{"compound": "IrCo", "space_group": "R-3m", "method": "DFT (LDA)", "net spin moment [μB per atom]": 0.00}
{"compound": "AlInCu₂O₄", "space_group": "P2/m", "method": "PBE+U", "mean atomic volume [Å³ per atom]": 12.3}
{"compound": "ZrS₂", "system": "isolated sheet", "method": "DFT (PBE)", "E_vac − E_CBM [eV]": 5.33}
{"compound": "Sc₄SSeTe₄", "space_group": "C2/m", "method": "PBE+D3(BJ)", "mass per unit volume [g/cm3]": 5.306, "average nearest-neighbor distance [Å]": 2.768, "a-axis lattice constant [Å]": 19.34, "b-axis length [Å]": 3.881, "length of lattice vector c [Å]": 6.727, "angle between the a and c axes of the conventional cell [deg]": 96.58}
{"compound": "CdZn5Te6", "space_group": "Amm2", "method": "PBE+D3(BJ)", "formation energy from the elements [eV/atom]": -0.07}
{"compound": "Ni3Sn-type Rh₃Mo", "observed": "volume 14.02 Å³/atom (diffraction)", "method": "DFT (r2SCAN)", "mean atomic volume [Å³ per atom]": 14.0}
{"compound": "NbZr₂N₃", "space_group": "Immm", "system": "+2.4% biaxial strain in the (001) plane", "method": "PET-MAD-S 1.6 (machine-learned potential)", "mean atomic volume [Å³ per atom]": 12.0}
{"compound": "SiGe", "space_group": "I4̄m2", "method": "DFT (LDA)", "mean atomic volume [Å³ per atom]": 16.3}
{"compound": "ZrHfGe₂O₈", "space_group": "P422", "system": "+2.4% biaxial strain in the (001) plane, other dimensions held", "method": "HSE06@PBE", "calculated direct gap E_g,dir [eV]": 5.536}
{"compound": "InSc₄N₅", "space_group": "R3̄m", "system": "+1.6% biaxial strain in the (0001) plane, other dimensions held", "method": "BLYP", "strain energy per atom [meV/atom]": 8.100, "half-trace of the in-plane stress tensor (compression negative) [GPa]": 6.795}
{"compound": "HfGeO4", "space_group": "Cmmm", "system": "on the lattice of HfSiO4", "method": "DFT (PBE)", "lowest zone-centre optic mode frequency (negative when imaginary) [cm⁻¹]": 16.60, "average high-frequency dielectric constant": 4.471, "isotropically averaged refractive index n(λ → ∞)": 2.114}
{"compound": "Ga₄ScYN₆", "space_group": "Cm", "method": "WC", "calculated electronic band gap [eV]": 2.46}